1. Mg1 Pd1 Sn1 in P6_3mc: r²SCAN formation energy -0.46 eV per atom
2. ScNi in Pm-3m: r²SCAN formation energy -0.47 eV per atom; vs expt.: formation enthalpy = -89.4 kJ/mol (powder, direct synthesis calorimetry)
3. As1 Se5 Tc1 W2 in Cm: optB86b-vdW formation energy -0.45 eV per atom
4. K2CdSn in Cmcm: r2SCAN+rVV10 formation energy -0.28 eV per atom
5. Nd1 Ru1 Si3 in I4mm: r²SCAN formation energy -0.71 eV per atom
6. Ag1 Ga1 Te3 Zn1 in C222_1: r2SCAN+rVV10 formation energy -0.37 eV per atom
7. Be1 Pt1 Si3 in P3m1: r²SCAN formation energy -0.18 eV per atom
8. Al2 As3 Na3 in Cmcm: r²SCAN formation energy -0.61 eV per atom
9. Ca3(BO3)2 (tricalcium borate) in R-3c: r2SCAN+rVV10 formation energy -3.19 eV per atom; vs expt.: formation enthalpy = -3429.1 kJ/mol (298 K)
10. Cs3 H3 S2 in Amm2: r²SCAN formation energy -0.74 eV per atom
11. Ce1 N6 Sr2 Ta2 in I4/mmm: r²SCAN formation energy -1.53 eV per atom
12. Mg3 O1 Pb1 in Pm-3m: r2SCAN+rVV10 formation energy -1.10 eV per atom